{"compound": "L12 ScAl3", "space_group": "Pm-3m", "method": "r2SCAN", "ΔHf [eV atom⁻¹]": -0.48, "experiment": "formation enthalpy = -174 kJ/mol (L12 ordered cubic, 300 K)"}
{"compound": "IrEuGe3", "space_group": "I4mm", "method": "rev-vdW-DF2", "ΔHf [eV atom⁻¹]": -0.62}